Calculated properties

TiS (P-6m2) was studied in GW (G0W0@PBE), where its calculated band gap equals 0.00 eV.
spinel ZnGa2O4 (Fd-3m) was studied in WC, where its calculated band gap equals 2.49 eV.
Within SevenNet-0 (machine-learned potential), YCo2Zn (Pmma) is found to have a lowest optical phonon at the zone centre (negative if imaginary) of 62.85 cm⁻¹.
Within DFT-HSE06, GaAl3BAs5 (R3m) (R3m order with 29% unlike pairs) is found to have a lattice constant a of 3.894 Å, a lattice constant c of 48.10 Å, a density of 4.228 g/cm³ and a mean distance to the nearest neighbour of 2.338 Å.
Within r²SCAN+D3(BJ), C4N5S3 (P-1) is found to have a lattice constant a of 4.154 Å, a lattice constant b of 8.401 Å, a lattice constant c of 9.914 Å, a density of 2.193 g/cm³ and a mean distance to the nearest neighbour of 1.427 Å. When it is measured, a = 4.446, b = 8.407, c = 9.671 Å (single crystal, 293 K, single-crystal X-ray diffraction, on the paper's own axes).
Within r²SCAN0, Li3TaSSe3 (R3m) is found to have a calculated band gap of 4.59 eV.
CO2 (Pa-3) (at 2 GPa) was studied in r²SCAN+D3(BJ) (remark: without LO-TO splitting), where its highest zone-center phonon frequency equals 2406 cm⁻¹. Experimentally, CO2 (alpha-CO2 (cubic), Pa-3) has a highest zone-centre phonon of 2344 cm⁻¹ (film, 65 K, infrared transmission spectroscopy).
Within MACE-MPA-0 (machine-learned potential), BaZrSnO5 (C2/c) is found to have a shear modulus (Hill average) of 29.92 GPa, a Young's modulus (Hill average) of 80.31 GPa, a Poisson's ratio (Hill average) of 0.342, a longitudinal speed of sound in a polycrystal of 4.883 km/s, a transverse speed of sound in a polycrystal of 2.391 km/s and an elastic Debye temperature of 311.3 K.
Within DFT-PBEsol, ScAl3N4 (Amm2) (Amm2 order) is found to have an onset of strong absorption (10 per μm) of 3.959 eV, a reflectance at 589 nm of 18.30 %, a refractive index at 589 nm of 2.495, an extinction coefficient at 589 nm of 0.000, a refractive index at 193 nm of 2.318 and an extinction coefficient at 193 nm of 1.475.
Bi6GeTe3Se2 (C2/m) was studied in DFT-PBEsol, where its mean distance from the Bi site to its 6 nearest neighbours equals 3.105 Å.
Within DFT (LDA), Cr2AuSe4 (Fd-3m) is found to have a density of states within about 0.4 eV of the Fermi level of 0.408 states/eV per atom, a spin polarisation near the Fermi level of 61.06 % and a largest spin moment on one atom of 2.658 μB.
Zr2TiMo9 (Immm) was studied in SevenNet-l3i5 (machine-learned potential), where its bulk modulus equals 203 GPa.